Within PBEsol, Nb2AlC MAX phase (space group P63/mmc) is found to have a phonon-limited in-plane resistivity ρ_ab at 300 K of 11.96 uOhm cm, a phonon contribution to the c-axis resistivity at 300 K of 56.46 uOhm cm, an e-ph coupling constant of 0.358 and an electronic mean free path at T = 300 K of 8.921 nm. In experiments on it, the resistivity is 39 μΩ cm (295 K) and the resistivity is 39 μΩ cm (211 MAX phase, 300 K).